With DFT-LDA, we obtain for a neutral interstitial boron atom (Bᵢ) in intermetallic Mg₈In (I4/mmm) (supercell of 27 atoms) a D(E) averaged from about 0.4 eV below to about 0.4 eV above EF of 0.336 states/eV per atom.
With HSE06 hybrid DFT, we obtain for copper-site beryllium (BeCu) in CuCNS (P6₃mc) (1 in every 8 substituted) a calculated largest energy gap near the Fermi level of 2.540 eV, a calculated energy separation between the highest filled and lowest empty states of 0.000 eV and a largest local magnetic moment (spin contribution) of 0.161 μB. When undoped CuCNS (P63mc) is measured, the band gap is 3.6 eV.
Calculations on intermetallic Sc₂NiAl(110) surface (P4/mmm) (film thickness 6.8 Å) with DFT-LDA (remark: doubtful: it includes the strain energy of another functional's geometry) yield a surface energy of 1.66 J/m^2.
Calculations on neutral antisite antimony on the phosphorus sublattice (SbP) in Ga₆P₂As₃Sb (Pmm2) (supercell of 24 atoms) with r2SCAN meta-GGA yield an avg. 1NN radial relaxation around the defect (+ outward, − inward) of 0.181 Å and a maximum host-atom displacement of 0.204 Å.
With HSE06 hybrid DFT, we obtain for Cs2BaCd2O4 (C2/m) an a of 13.73 Å, a unit-cell edge length b of 3.983 Å, a lattice parameter c of 9.933 Å, a D_calc of 5.609 g/cc, a mean NN distance of 2.390 Å and a conventional-cell β of 131.0 deg.
Calculations on intermetallic Ti₃Rh₂Pd(110) surface (P4/mmm) (film thickness 6.1 Å) with r2SCAN meta-GGA yield a surface energy of 1.89 J/m^2.
With HSE06 hybrid DFT, we obtain for gallium-site gold (AuGa) in delafossite copper(I) gallium oxide (7.69% Au doping) a calculated largest energy gap near the Fermi level of 1.759 eV, a calculated energy separation between the highest filled and lowest empty states of 1.759 eV, a total spin magnetic moment of the cell of 2 μB and a largest local magnetic moment (spin contribution) of 0.919 μB. In the lab, undoped CuGaO2 (R-3m) shows a band gap of 2.55 eV (powder, optical absorption).
Calculations on iridium-site ruthenium (RuIr) (5-fold site) in Ir₅Ge₇ (iridium germanide) (I4mm) (1 in every 15 substituted) with HISS yield a D(E) averaged from about 0.4 eV below to about 0.4 eV above EF of 0.327 states/eV per atom.